First-principles data

formula  space group  system  measured  theory  remark  result
Al2 Ga1 In1 O1 S5  P1  +3% (001) biaxial strain, out-of-plane dimension fixed  -  DFT-PBEsol  doubtful  hole mass (harmonic mean over directions) 1.055 m_e
tolbachite (CuCl2)  C2/m  -  ordered moment = 0.5 μB (monoclinic layered, for Cu, 2 K, neutron powder diffraction)  r²SCAN+rVV10  -  largest spin moment on one atom 0.551 μB
Ag2 Zr1  I4/mmm  -  -  DFT-PBE  -  density of states within about 0.2 eV of the Fermi level 0.573 states/eV per atom; mean Fermi velocity 2.482 10⁵ m/s
Fe1 Mn1 Se2  P-3m1  -2.4% axial strain along [0001] at fixed cross-section  -  DFT-PBE  doubtful  density of states within about 0.2 eV of the Fermi level 0.433 states/eV per atom; spin polarisation near the Fermi level 39.04 %
Li2BiNbO6  R-3  -  -  DFT-PBEsol  -  hole mass (harmonic mean over directions) 2.051 m_e; shear modulus (Hill average) 77.20 GPa; Young's modulus (Hill average) 192.7 GPa; elastic constant C11 227.9 GPa; elastic constant C12 56.41 GPa
N2 Nb1 Ta1  Pm  -  -  PW91  -  calculated band gap 0.00 eV
H1 Rb1  Fm-3m  in the CsH lattice  -  DFT (LDA)  -  mean electronic relative permittivity 2.903; long-wavelength refractive index (mean over directions) 1.704; birefringence (extraordinary less ordinary index) 0.000
Sn3Si5  Amm2  -  -  PBE0  -  calculated band gap 1.08 eV
C2 Cr1 Mo1  R-3m  +2% (0001) biaxial strain, out-of-plane dimension fixed  -  DFT-PBE  -  density of states within about 0.2 eV of the Fermi level 0.505 states/eV per atom; mean Fermi velocity 3.693 10⁵ m/s; spin polarisation near the Fermi level 23.31 %; largest spin moment on one atom 1.954 μB; energy relative to the unstrained cell 15.68 meV/atom; mean in-plane stress, positive in tension 12.63 GPa
As2 Ta1  C2/m  (010) biaxial strain, ε = +0.8%  -  PET-OMAD-S+D3(BJ) (machine-learned potential)  -  energy relative to the unstrained cell 1.989 meV/atom; mean in-plane stress, positive in tension 2.325 GPa
cinnabar-type HgO  -  (0001) biaxial strain, ε = -0.75%  -  DFT (LDA)  -  calculated smallest direct gap 1.233 eV
Al4 O8 Sn1  C2/m  -  -  DFT-r2SCAN  -  mean electron effective mass 0.43 electron masses
Mo1 Nb1 O6 V2  R3  -  -  optB86b-vdW  doubtful  calculated band gap 0.00 eV
Cs3 F7 O2 V2  C2/c  -  -  DFT-r2SCAN  -  net magnetic moment 0.14 μB per atom
In1 N2 Y1  P3m1  -  -  rSCAN  doubtful: it includes the strain energy of another functional's geometry  formation energy -0.90 eV per atom
Nb1 O6 Ru1 Sr2  I4/m  -  -  DFT-PBEsol  -  volume 12.4 Å³ per atom
fergusonite YNbO4  -  +2.25% axial strain along [001] at fixed cross-section  -  r²SCAN+rVV10  -  hole mass (harmonic mean over directions) 1.696 m_e
4H-Cu  P6_3/mmc  -  Cu (Fm-3m): volume = 11.49 Å³/atom (180 K, diffraction)  PET-OMat-S (machine-learned potential)  -  volume 11.8 Å³ per atom
ZrTi3O8  C222  -0.8% uniaxial strain along [001]  -  PET-OMat-S (machine-learned potential)  -  energy relative to the unstrained cell 0.327 meV/atom; uniaxial stress, positive in tension -1.087 GPa
O3 Y2  P-42_1c  (110) biaxial strain, ε = +0.8%  unstrained O3 Y2 (Ia-3): volume = 14.81 Å³/atom (diffraction)  DFT-PBEsol  -  volume 17.7 Å³ per atom
Ge1 O8 Si2 Sn1  C2  +2.4% (100) biaxial strain, out-of-plane dimension fixed  -  HSE06@PBE  -  calculated band gap 5.14 eV
Co2 Ir1  P-3m1  -  -  DFT-PBEsol  -  net magnetic moment 1.06 μB per atom
As2 Se3  -  2D sheet, isotropic in-plane strain of +0.8%  -  DFT-r2SCAN  doubtful: it relaxed to a cell whose proportions differ from the given one's by over 8%  electron affinity 3.62 eV
Bi1 Co1 Te1  P2/m  -  -  DFT (LDA)  -  density of states within about 0.2 eV of the Fermi level 0.559 states/eV per atom
Ca2 Co3 F14 Sr2  P-62m  -  -  PBE+U  -  formation energy -3.38 eV per atom
perovskite TlMnF3  -  +1.5% axial strain in the [001] direction  -  TPSS  -  net magnetic moment 0.00 μB per atom
S2 Sn1  P4_2/mnm  -  -  DFT-PBE  -  volume 25.0 Å³ per atom
Nb3CrSe6  P6322  -  -  DFT-PBEsol  -  density of states within about 0.4 eV of the Fermi level 0.306 states/eV per atom; spin polarisation near the Fermi level 61.24 %; largest spin moment on one atom 2.793 μB
rocksalt SrS  Fm-3m  -  -  DFT (LDA)  -  Poisson's ratio (Hill average) 0.240; longitudinal speed of sound in a polycrystal 5.286 km/s; transverse speed of sound in a polycrystal 3.092 km/s; elastic Debye temperature 345.1 K
SrCr2Ta2O9  Aea2  -  -  PBE+U  -  net magnetic moment 0.43 μB per atom
Ba2 Bi2 O2 Se3  C2/m  +1.5% axial strain along [010] at fixed cross-section  -  DFT-PBE  -  hole mass (harmonic mean over directions) 0.433 m_e
Hg1 S1 Se1 Zn1  P3m1  -  -  PET-MAD-S 1.6 (machine-learned potential)  -  volume 24.3 Å³ per atom